Simulation summary

| crystal | space group | case | method | remark | result | lab value |
|---|---|---|---|---|---|---|
| Ba$_{2}$Ge (barium germanide) | Pnma, orthorhombic | - | r2SCAN+rVV10 | - | elongation of the equilibrium crystal habit 1.08; flatness of the minimum-surface-energy crystal shape 1.03; percentage of total facet area from the dominant form in the equilibrium morphology 21 %; Wulff-averaged surface energy 0.62 J/m²; formation energy of a 5 nm nanoparticle -0.475 eV/atom; sphericity of the equilibrium crystal shape 0.95 | - |
| Sc$_{2}$TeO$_{6}$ | P321, trigonal | - | an optimally tuned hybrid (PBE-based, with a spin-orbit correction) | - | theoretical direct–fundamental bandgap difference (optimally tuned hybrid functional) 0.10 eV | - |
| Ta$_{2}$Cr$_{2}$C$_{3}$ (tantalum chromium carbide) | R-3m, rhombohedral | NSP calculation | r2SCAN | - | formation energy per atom -0.3 eV/atom | - |
| CePd3In2 | Pnma, orthorhombic | - | r2SCAN | - | atomic volume 20 Å3/atom | volume 19.53 Å³/atom (diffraction) |
| Ba5CaIr4O18 | P1 | - | r2SCAN | - | formation energy per atom -1.9 eV/atom | - |
| Sr-Ni-Pt compound SrNi$_{2}$Pt$_{3}$ | P6/mmm, hexagonal | (11-21) face | r2SCAN | - | vacuum work function 4.2 eV | - |
| Pd-Au-Al compound Pd$_{4}$Au$_{3}$Al | I4/mmm, tetragonal | - | r2SCAN | - | G 44 GPa; E 120 GPa | - |
| BeZnSn$_{2}$As$_{4}$ (beryllium zinc tin arsenide) | I-4, tetragonal | (114) face | r2SCAN+rVV10 | - | surface formation energy 1.0 J/m² | - |
| GaMo$_{2}$C MAX phase | - | neutral Ga vacancy | r2SCAN | - | total magnetic moment difference (cell with one vacancy minus perfect cell) 0.00 μB | - |
| Ta-Nb-Pt compound Ta$_{2}$NbPt$_{3}$ | Pmma, orthorhombic | - | r2SCAN | - | calculated density 17.82 g/cm3; E$_{compound}$ − E$_{competing}$ phases 4 meV atom⁻¹; cohesive energy E$_{c}$ 7.26 eV/atom; density of states at the Fermi level 0.47 per eV per atom | - |
| Mo$_{5}$Ge$_{3}$ (molybdenum germanide) | I4/mcm, tetragonal | - | PBEsol | - | theoretical bandgap energy 0.0 eV | band gap 0 eV (metallic, no gap) |
| rankinite (Ca$_{3}$Si$_{2}$O$_{7}$) | - | P substituting for O | the study of a defect (r2SCAN, along one configuration coordinate) | - | full width at half height of the defect luminescence band at 300 K 0.65 eV; HR factor of the defect 15.3 | - |
| pyrochlore La2Hf2O7 | Fd-3m | - | r2SCAN, at 300 K with vibrations | - | equilibrium volume at 300 K (r2SCAN + phonons) 14.37 Å3/atom | - |
| Ni5ZrO4(BO3)2 | Pmc21 | - | r2SCAN+U+rVV10 | the magnetic order is undecided | magnetic moment 0.1 μB per atom | - |
| Ga$_{2}$SiTe | I-42d, tetragonal | - | DD-RSH-CAM with spin-orbit coupling | - | theoretical bandgap difference (lowest direct − fundamental, DD-RSH-CAM) 0.13 eV | - |
| Ga$_{2}$GeS(110) surface | I-42d, tetragonal | - | r2SCAN+rVV10 | - | valence band maximum below the vacuum level 5.1 eV | - |